DFT results

Q: What does HISS give for the (10-10) surface of hexagonal CrPdP (P-62m, #189) (thickness t = 5.5 Å) (remark: doubtful: it includes the strain energy of another functional's geometry)?
A: The surface energy is 1.28 J/m^2.

Q: What does HSE06 give for a neutral missing Cd atom (site 2 of 2) in monoclinic Mg<sub>3</sub>Cd<sub>2</sub>HgS<sub>6</sub> (Cm, #8) (36-atom host supercell)?
A: The calculated maximum gap around the Fermi energy is 2.117 eV, the calculated highest occupied to lowest unoccupied eigenvalue gap is 0.044 eV, the total magnetic moment per cell is 2 μB and the largest on-site spin moment is 0.363 μB.

Task: estimate the r2SCAN result for the (100) surface of Fe3Al2 (Fdd2) (6.4 Å film) (remark: doubtful: the cells may differ in a second way, such as a distortion that only some of them made, so their differences needn't come from the stated change).
Answer: work function Φ 4.72 eV

Q: What does HSE12 give for orthorhombic CoAsO<sub>4</sub> (Imma, #74)?
A: The calculated lowest direct bandgap is 5.352 eV.

Task: estimate the r2SCAN result for Hf substituting for Nb (next to 8 Nb) in Nb3Ru (Fm-3m) (1 in 24).
Answer: length of lattice vector a 6.441 Å, mean distance between the dopant and its 8 nearest neighbours 2.833 Å and per-atom volume change ΔV/V<sub>0</sub> 0.483 %

Task: estimate the r2SCAN result for the (100) surface of monoclinic Pt<sub>4</sub>CuGa (C2/m, #12) (thickness t = 22.0 Å).
Answer: density of states N(E) averaged over approximately E<sub>F</sub> ± 0.2 eV 0.560 states/eV per atom

Task: estimate the PBEsol result for Ge substituting for Bi (8-fold site) in hexagonal MgLa<sub>3</sub>Bi<sub>5</sub> (P6<sub>3</sub>/mcm, #193) (1 of 20 replaced).
Answer: energy of substitution 0.65 eV

Task: estimate the BEEF-vdW result for Ge substituting for vanadium in cubic V<sub>3</sub>Co (Pm-3n, #223) (1 of 24 replaced).
Answer: density of states N(E) averaged over approximately E<sub>F</sub> ± 0.4 eV 1.090 states/eV per atom

Q: What does HISS give for a neutral missing vanadium atom (site 5 of 5) in orthorhombic V<sub>12</sub>CuGe<sub>3</sub> (Pmmm, #47) (32-atom host supercell)?
A: The density of states N(E) averaged over approximately E<sub>F</sub> ± 0.4 eV is 0.685 states/eV per atom.

Task: estimate the r2SCAN result for a neutral O interstitial in Ba2Au3Si (Pmm2) (24-atom cell, from the pure elements).
Answer: energy of formation -4.17 eV

Q: What does HISS+SOC give for the (11-20) surface of trigonal SrRhO<sub>6</sub>I (P312, #149) (thickness t = 10.4 Å)?
A: The calculated band gap is 3.23 eV.

Task: estimate the r2SCAN result for bcc gold.
Answer: mean atomic volume 17.6 A^3/atom
In experiments on Au (Fm-3m), the volume is 16.88 Å³/atom (293 K, diffraction).

Q: What does HISS give for the (11-20) surface of hexagonal PdNi<sub>5</sub> (P-6m2, #187) (thickness t = 6.3 Å)?
A: The work function Φ is 4.32 eV.

Q: What does LDA give for a two-dimensional structure of monoclinic Ca<sub>2</sub>MnBr<sub>6</sub> (C2/m, #12) (N = 2 layers)?
A: The VBM depth below vacuum is 6.40 eV.

Task: estimate the PBEsol result for the (0001) surface of trigonal EuCd<sub>2</sub>Sb<sub>2</sub> (P-3m1, #164) (thickness t = 7.4 Å).
Answer: surface energy 0.43 J/m^2

Q: What does r2SCAN+rVV10 give for a neutral missing Mn atom in trigonal Ba<sub>3</sub>Mn<sub>2</sub>WO<sub>9</sub> (P-3m1, #164) (relative to the pure elements, supercell of 30 atoms) (remark: doubtful: it includes the strain energy of another functional's geometry)?
A: The energy of formation is 4.98 eV.

Q: What does r2SCAN give for Ga substituting for Cd (site 1 of 3) in monoclinic Cd<sub>3</sub>HgSe<sub>4</sub> (Pm, #6) (1 of 12 replaced)?
A: The length of lattice vector a is 7.021 Å, the cell length b is 4.374 Å, the cell length c is 7.536 Å, the mean distance between the dopant and its 4 nearest neighbours is 2.481 Å and the per-atom volume change ΔV/V<sub>0</sub> is -0.379 %.

Q: What does GFN1-xTB (tight binding) give for rock-salt silver bromide?
A: The calculated maximum gap around the Fermi energy is 1.802 eV and the calculated highest occupied to lowest unoccupied eigenvalue gap is 1.802 eV.
Experimentally, it has a band gap of 2.68 eV (NaCl structure, indirect, at low temperature).

Q: What does HSE06 give for a neutral Y vacancy in Y2MnNiO6 (C2/m) (40-atom cell, from the pure elements) (remark: doubtful: it includes the strain energy of another functional's geometry)?
A: The energy of formation is 13.56 eV.

Task: estimate the SevenNet-l3i5+D3(BJ) (machine-learned potential) result for monoclinic In<sub>2</sub>Se<sub>3</sub>S<sub>2</sub> (Cm, #8) (remark: doubtful: the cell and its end members may not have kept one structure).
Answer: excess enthalpy over a mechanical mixture of C2/m In<sub>2</sub>Se<sub>5</sub> and C2/m In<sub>2</sub>S<sub>5</sub> 26.31 meV/atom

Q: What does r2SCAN+rVV10 give for Ta substituting for Cr in KLiCrO4 (I-4) (1 in 4)?
A: The total magnetic moment per cell is 1 μB.

Q: What does HSE06 give for tetragonal Li<sub>2</sub>Mg<sub>2</sub>BiAs (P-4m2, #115)?
A: The calculated maximum gap around the Fermi energy is 1.152 eV and the calculated highest occupied to lowest unoccupied eigenvalue gap is 1.152 eV.

Task: estimate the HSE06 result for the (110) surface of monoclinic erbium disilicate (Er<sub>2</sub>Si<sub>2</sub>O<sub>7</sub>) (C2/m, #12) (thickness t = 5.3 Å).
Answer: VBM depth below vacuum 7.33 eV

Task: estimate the r2SCAN result for triclinic W<sub>4</sub>Ru<sub>6</sub>NiPt (P1, #1).
Answer: average distance between Pt and its 12 nearest neighbours 2.746 Å